Calculated properties

compound, symmetry, functional, result, expt.
CsHgSbSe3, Cmc21, HSEsol, "calculated smallest direct band-gap energy Eg,dir 1.77 eV; calculated band gap in the presence of spin-orbit coupling 1.38 eV; crystal density 6.11 g/cc; decomposition energy (negative if stable) 38 meV/atom", "CsHgSbSe3 (Cmcm): band gap = 1.6 eV (powder, diffuse reflectance); CsHgSbSe3 (orthorhombic): band gap = 1.65 eV"
Zn2In2O5, R3m, r2SCAN, "calculated smallest direct band-gap energy Eg,dir 1.31 eV", -
monoclinic BiCrO3, -, HSE06, "calculated smallest direct band-gap energy Eg,dir 3.01 eV", -
AgO, P21/c, HSE06, "calculated smallest direct band-gap energy Eg,dir 1.35 eV; calculated band gap in the presence of spin-orbit coupling 1.07 eV; crystal density 7.35 g/cc; decomposition energy (negative if stable) 150 meV/atom", "band gap = 1.1 eV (upper end of a quoted experimental range), density = 7.483 g/cm³ (298 K)"